Computed values

formula	space group	case	experiment	method	electron affinity [eV]
ordered Ge0.5Si0.5O2	Pmn2_1	(100) slab, thickness t = 7.0 Å	-	HSE06@PBE	5.4
TiO2	Pnma	(010) surface, 9.4 Å film	TiO2 (rutile, P42/mnm): electron affinity = 4 eV	HSE06	3.9
gamma-InSe	R3m	two-dimensional structure, 2 layers thick	InSe (layered, R3m): electron affinity = 4.45 eV (few layers)	PBE0@PBE	4.1
ZrSSe	-	sheet	-	r²SCAN	5.2
Ge2N2O	Imm2	(110) slab, thickness t = 8.8 Å	-	HSE06@PBE	4.8
wurtzite CdS	P6_3mc	(10-10) slab, thickness t = 10.7 Å	CdS (P63mc): electron affinity = 4.8 eV (single crystal, photoemission)	r²SCAN	4.3
α-PbO2-type SnO2	Pbcn	(001) surface, 10.5 Å film	SnO2 (phase not stated): electron affinity = 4.3 eV (conduction band minimum relative to vacuum)	PBEsol	6.7
Cd4HgTe5	I-4	(100) surface, 15.4 Å film	-	PBEsol	4.4
Ge	-	(111) slab, H-terminated 16.4 Å slab	-	PBE	3.9
ordered AlP0.5Sb0.5	R3m	(11-20) slab, thickness t = 4.1 Å	-	HSE06@PBE	3.4
MgZn4SSe4	R3m	(11-20) surface, 4.0 Å film	-	BLYP	2.8
GaAlO3	R-3	(0001) slab, thickness t = 8.8 Å	-	HSE06@PBE	2.4